Simulation summary

* HfTi$_2$NbO$_8$ (Imm2): WC net magnetic moment 0.06 μB/atom
* CaGe$_2$ (P6/mmm): DFT-LDA density of states within about 0.2 eV of the Fermi level 0.386 states/eV per atom, mean Fermi velocity 7.938 10⁵ m/s
* Nb3WO8 (P2/m): WC density of states within about 0.4 eV of the Fermi level 0.443 states/eV per atom
* ilmenite CdTiO$_3$: GGA-PBE static dielectric constant 23.7; vs observed: static permittivity 27 (powder, in the basal plane, infrared reflectance)
* TaSiGe$_2$ (P-4m2): GGA-PBE formation energy 0.69 eV/atom
* InAlPSb (Pmm2), shear strain of +1.5% between the [010] and [100] directions: GGA-PBE mean distance to the nearest neighbour 2.547 Å, shortest distance from Sb to its first shell of neighbours 2.655 Å, longest distance from Sb to its first shell of neighbours 2.789 Å
* BN (P6$_3$/mmc), biaxial ε$_∥$ = -1%, (0001) plane: rVV10 (remark: doubtful) lattice constant c 6.679 Å; vs observed: unstrained BN (hexagonal (B12), P63/mmc): a = 2.51, c = 6.7 Å
* VMoCo2Si2 (Pmn21), +1.5% biaxial strain in the (001) plane, other dimensions held: PET-MAD-S 1.6 (machine-learned potential) energy relative to the unstrained cell 8.394 meV/atom, mean in-plane stress, positive in tension 7.212 GPa
* MgInAlO$_4$ (R3m), biaxial ε$_∥$ = -0.8%, (0001) plane: GGA-PBEsol strain normal to the (0001) plane 0.695 %
* Li$_5$NCl$_2$ (R-3m), +0.75% [1-100] uniaxial strain: r²SCAN+D3(BJ)-ATM calculated band gap 2.53 eV
* Ga$_2$NCl (P3m1): rVV10 lattice constant a 3.293 Å, lattice constant c 34.03 Å, density 3.927 g/cm³, mean distance to the nearest neighbour 2.247 Å
* LiCo$_2$O$_4$ (P2/m), +1.5% [010] uniaxial strain: GGA-PBE largest spin moment on one atom 0.345 μB, uniaxial stress, positive in tension 3.595 GPa
* Ta$_2$O$_5$ (Cm): GGA-PBE hole mass (harmonic mean over directions) 2.265 m_e
* Ta$_2$Si (I4/mcm), biaxial ε$_∥$ = +2%, (100) plane: MACE-MPA-0 (machine-learned potential) (remark: without LO-TO splitting) highest zone-center phonon frequency 361 cm-1
* bcc Fe (Im-3m): DFT-LDA density of states within about 0.2 eV of the Fermi level 0.901 states/eV per atom, mean Fermi velocity 4.227 10⁵ m/s, spin polarisation near the Fermi level 45.54 %, largest spin moment on one atom 2.205 μB; vs observed: ordered moment 2.2 μB (for Fe, neutron scattering)
* SrCaF4 (R-3m), -1.5% biaxial strain in the (0001) plane: GGA-PBEsol calculated band gap 6.99 eV
* RbFeF$_4$ (P4/mmm): HSE net magnetic moment 0.00 μB/atom
* CuNbO$_3$ (R-3): SevenNet-0 (machine-learned potential) formation energy -1.80 eV/atom
* HfSiO$_4$ (P-3m1): HSE06@PBE calculated smallest direct gap 5.470 eV
* cubic perovskite YAlO$_3$: GGA-PBEsol mean electron effective mass 0.45 m_e
* Pb$_3$ZrO$_5$ (I4/mcm), P = 3 GPa: DFT-LDA calculated band gap 1.40 eV
* Ti$_3$SiO$_8$ (C2/m), biaxial ε$_∥$ = -2%, (001) plane: GW (G₀W₀@PBE) calculated band gap 3.02 eV
* NbMo$_7$ (C2/m): MACE-MPA-0 (machine-learned potential) formation energy -0.05 eV/atom
* W7Mo (C2/m), +1.5% biaxial strain in the (001) plane, other dimensions held: GGA-PBE mean distance to the nearest neighbour 2.761 Å, shortest distance from Mo to its first shell of neighbours 2.761 Å, longest distance from Mo to its first shell of neighbours 2.797 Å